Computed values

crystal & space group & case & method & remark & result & experiment \\
\hline
Cd2Sn3S3Se2 & R-3m & - & HSE & doubtful: it includes the strain energy of another functional's geometry & formation energy -0.44 eV/atom & - \\
GaAl2P3 & No. 9 & +2% uniaxial strain along [100], other dimensions held & LDA & - & energy relative to the unstrained cell 3.945 meV/atom; uniaxial stress, positive in tension 3.198 GPa & - \\
ordered MoTe1.75Se0.25 & No. 8 & - & LDA & - & calculated smallest direct gap 0.901 eV & - \\
LuSb2O4Cl & P4/mmm & - & r²SCAN & - & hole mass (harmonic mean over directions) 0.819 m_e; shear modulus (Hill average) 48.88 GPa; Young's modulus (Hill average) 123.5 GPa; elastic constant C11 200.5 GPa; elastic constant C12 114.8 GPa & - \\
AlGaTe2 & Cm & - & vdW-DF2 & - & calculated smallest direct gap 1.166 eV & - \\
HfSi & Fm-3m & - & r²SCAN & - & longitudinal speed of sound in a polycrystal 4.638 km/s; transverse speed of sound in a polycrystal 2.404 km/s; elastic Debye temperature 299.9 K & - \\
Co4FePtNi12 & No. 2 & +2% uniaxial strain along [100], other dimensions held & EAM (force field) & - & energy relative to the unstrained cell 4.046 meV/atom; uniaxial stress, positive in tension 5.672 GPa & - \\
Nb3Au & No. 129 & on the lattice of Nb3Cu & MGGAC & - & density of states within about 0.2 eV of the Fermi level 0.774 states/eV per atom & - \\
Sc5C3N & No. 186 & - & GGA-PBEsol & - & bulk modulus 125 GPa & - \\
Ga3Al2P4Sb & No. 160 & - & PET-MAD-S 1.6 (machine-learned potential) & - & formation energy -0.50 eV/atom & - \\
NiCo4 & No. 139 & on the lattice of NiCu4 & GGA-PBEsol & - & density of states within about 0.2 eV of the Fermi level 1.190 states/eV per atom; spin polarisation near the Fermi level -73.81 %; largest spin moment on one atom 1.693 μB & - \\
C6Al2Cl10N2S4 & No. 2 & at 4.5 GPa & HSE06+D3 & - & calculated band gap 1.60 eV & - \\
Ti2Cu2Co2ZnAl & P-4m2 & - & r²SCAN & - & volume 12.6 Å³/atom & - \\
C4N5S3 & No. 2 & at 4.5 GPa & r2SCAN+D3(BJ) & - & lattice constant a 3.906 Å; lattice constant b 8.042 Å; lattice constant c 9.441 Å; density 2.563 g/cm³; mean distance to the nearest neighbour 1.424 Å; shortest distance from S to its first shell of neighbours 1.613 Å & C4N5S3 (P-1): a = 4.446, b = 8.407, c = 9.671 Å (single crystal, 293 K, single-crystal X-ray diffraction, on the paper's own axes) \\
Y3GaO & No. 221 & - & r²SCAN & - & calculated band gap 0.00 eV & - \\
MgCd2HgS4 & No. 121 & - & LDA & - & lowest optical phonon at the zone centre (negative if imaginary) 41.74 cm⁻¹ & - \\
Ti3Mo2Al & No. 123 & at 4 GPa & r²SCAN & - & density of states within about 0.2 eV of the Fermi level 0.946 states/eV per atom & - \\
CrCo7 & No. 123 & - & GGA-PBEsol & doubtful & formation energy 0.03 eV/atom & - \\
Li2HgGeS2Se2 & No. 42 & +2% biaxial strain in the (001) plane, other dimensions held & GW (G0W0@HSE06) & - & calculated smallest direct gap 2.654 eV & - \\
PbZrO3 & P21/m & -2.4% uniaxial strain along [010] & GGA-PBEsol & - & volume 13.5 Å³/atom & unstrained PbZrO3 (Pbam): volume 14.25 Å³/atom (300 K, diffraction) \\
PbBeZn2Te4 & No. 156 & - & r²SCAN & - & hole mass (harmonic mean over directions) 0.351 m_e & - \\
americium oxybromide & - & two-dimensional (2D) nanosheet & TM & - & largest spin moment on one atom 5.977 μB & - \\
CuPbF6 & P-3 & - & r²SCAN & doubtful & spin polarisation near the Fermi level -4.89 %; energy relative to the R-3 order 35.61 meV/atom & - \\
Pb2Se3 & No. 167 & - & r2SCAN+rVV10 & - & density 7.106 g/cm³; mean distance to the nearest neighbour 2.868 Å; lattice constant a 7.306 Å; lattice constant c 19.76 Å; mean distance from the Se site to its 3 nearest neighbours 2.904 Å & - \\